Formula, Space group, Case, Functional, Result, experiment
orthorhombic Cu6GaSi, #25, -, PET-OMAD-S (machine-learned potential), wavenumber of the lowest-lying optical phonon at the Brillouin zone centre (negative if imaginary) 98.98 cm-1, -
zircon (ZrSiO4), -, "+1.5% biaxial strain in the (100) plane, other dimensions held", PBE, theoretical min. direct gap 4.708 eV, -
monoclinic ordered Cd0.6Zn0.4S0.6Se0.4, #8, +3.38% shear strain between [001] and [010], LDA, theoretical bandgap 0.83 eV, -
orthorhombic Co4Pt2TiNiAl8, #44, +1% biaxial strain in the (001) plane, PBE, lattice constant a 6.626 Å; b lattice parameter 8.055 Å; cell parameter along the c axis 7.958 Å; D_calc 7.415 g/cm3; ⟨d_NN⟩ 2.504 Å; minimum first-shell distance around Ni 2.428 Å, -
NaMoO2, R-3m, +1.2% biaxial strain in the (0001) plane, WC, electronic density of states near the Fermi level (within about 0.2 eV) 0.282 states/eV per atom; avg. Fermi velocity v_F 6.147 10⁵ m/s, -
trigonal ordered ZnS0.5Se0.5, #156, -, PET-MAD-S 1.6 (machine-learned potential), C44 27.63 GPa, -
monoclinic CsLiH4SO5, #8, -3% biaxial strain in the (001) plane, PET-OMat-S+D3(BJ) (machine-learned potential), average volume per atom 12.1 Å3/atom, unstrained CsLiH4SO5 (Cm): volume 12.84 Å³/atom (diffraction)
Ga3AlN4, Pm, -3% biaxial strain in the (001) plane, GFN1-xTB (tight binding), average volume per atom 12.3 Å3/atom, -